ordered Ga0.25Al0.75As (space group P-3m1), Si_Al (site 2 of 2), 1 in 12
functional: PBEsol
substitution energy: 0.82 eV

vanadium bismuth antimonide V6BiSb3 (space group R3m)
functional: LDA
density of states within about 0.4 eV of the Fermi level: 0.863 states/eV per atom

intermetallic Ni6Al2In7 (space group R3)
functional: PBEsol
remark: doubtful: it includes the strain energy of another functional's geometry
formation energy: -0.25 eV per atom

willemite-II Si3N4
functional: PBE
theoretical widest gap near the Fermi level: 4.008 eV
theoretical gap between filled and empty levels: 4.008 eV
measured: Si3N4 (amorphous): band gap = 5.0 eV (298 K)

SrS2 (space group I4/mcm), neutral S interstitial, 24-atom cell, S-rich
functional: PET-MAD-S 1.6 (machine-learned potential)
formation energy: 1.59 eV

ordered Sn0.5Ge0.5N (space group Ima2), (010) slab, 11.5 Å film
functional: HSE06@PBE
theoretical smallest direct gap: 1.656 eV

ordered Ga0.5Al0.5N (space group R3m), (11-20) slab, 6.3 Å film
functional: HSE06
electron affinity: 3.16 eV

TiSi (space group Cmmm)
functional: PBEsol
volume: 14.2 Å³ per atom

MnC2O6 (space group P2_1/c), sheet, 1 layer
functional: LDA+U
net magnetic moment: 0.33 μB per atom

ordered W0.5Mo0.5Se2 (space group P-6m2)
functional: HSE03
theoretical widest gap near the Fermi level: 1.238 eV
theoretical gap between filled and empty levels: 1.238 eV
measured: W0.5Mo0.5Se2 (monolayer, P63/mmc): optical gap = 1.63 eV (monolayer, 12 K, photoluminescence)

GeSn3Si2N8 (space group C2), neutral Sn vacancy (site 2 of 2), 28-atom cell
functional: LDA
net spin moment of the cell: 4 μB
largest spin moment on one atom: 0.823 μB

B2 CoFe (space group Pm-3m)
functional: LDA
largest spin moment on one atom: 2.540 μB
measured: ordered moment = 3.05 μB (ordered CsCl type, for Fe, approximate)

SnSSe (space group C2/m), sheet, 2 layers
functional: r²SCAN+D3(BJ)
cleavage energy: 0.30 J/m²

Ge2SiC3 (space group Cm)
functional: LDA
remark: doubtful: the gap is so narrow that the bands may be crossed or inverted
theoretical smallest direct gap: 1.583 eV

Na2H6SnO6 (space group R-3), sheet, 1 layer
functional: r²SCAN+D3(BJ)
ionization potential: 6.30 eV

ε-FeSi-type NiSi, Fe_Ni, 1 in 16
functional: r2SCAN
remark: doubtful: the average over energy may be far from the value at the Fermi level itself, and can even change the other way
density of states within about 0.4 eV of the Fermi level: 0.307 states/eV per atom